Simulation summary

compound  symmetry  case  method  remark  result  expt.
Si3C2Ge  P3m1  -  MACE-MPA-0 (machine-learned potential)  -  Voigt–Reuss–Hill shear modulus 35.51 GPa; Young's modulus E in the Hill approximation 96.45 GPa; second-order elastic constant C11 244.4 GPa; second-order elastic constant C12 90.58 GPa; second-order elastic constant C13 54.55 GPa; second-order elastic constant C33 162.9 GPa  -
ZrTiSn2  Pmn21  -1.5% biaxial strain in the (010) plane  DFT-r2SCAN  doubtful  density of states within about 0.2 eV of the Fermi energy 0.365 states/eV per atom  -
ordered WSe1.5S0.5  Cm  (100) in-plane biaxial strain of -3%  r2SCAN+rVV10  -  calculated electronic band gap 1.29 eV  -
tungsten disulfide (WS2)  P6_3/mmc  (0001) in-plane biaxial strain of -2.4%  PBE+D3(BJ)  -  cell volume per atom 16.7 Å³/atom  unstrained WS2 (P63/mmc): volume = 17.68 Å³/atom (diffraction)
PtVSi  P63/mmc  -  rSCAN  -  net magnetic moment μ 0.78 Bohr magnetons per atom  -
ordered Ge0.25Si0.75O2  P321  (0001) in-plane biaxial strain of -2%  DFT-PBEsol  doubtful  longest center-to-vertex distance in the O coordination polyhedron 1.755 Å  -
Hf3VWC5  R3m  -  SCAN  -  calculated electronic band gap 0.00 eV  -
MgZnSn2O6  R3  -  DFT-PBE  -  calculated electronic band gap 1.60 eV  -
ordered TiS1.5Te0.5  P3m1  (0001) in-plane biaxial strain of +2%  PBE+D3(BJ)  -  lattice strain perpendicular to the (0001) planes -1.250 %  -
CsBrF  I4/mmm  -  PET-OMAD-S (machine-learned potential)  -  cell volume per atom 29.8 Å³/atom  -
NaTiAs  P4/nmm  -  DFT-r2SCAN  -  K0 49 GPa  -
anti-Ruddlesden–Popper Ca4As2O  I4/mmm  -  DFT-PBEsol  -  calculated minimum direct band gap 1.330 eV  -
Ti3TaO8  P2/m  -  DFT-HSE06  -  net magnetic moment μ 0.08 Bohr magnetons per atom  -
cubic rubidium lead iodide  Pm-3m  -  PBE+SOC  -  K0 14 GPa  -
GeSi11  P3m1  -  DFT-PBEsol  -  cell volume per atom 20.3 Å³/atom  -
In2AlGaSSe3  P3m1  -  DFT (LDA)  -  electron band mass 0.11 m₀  -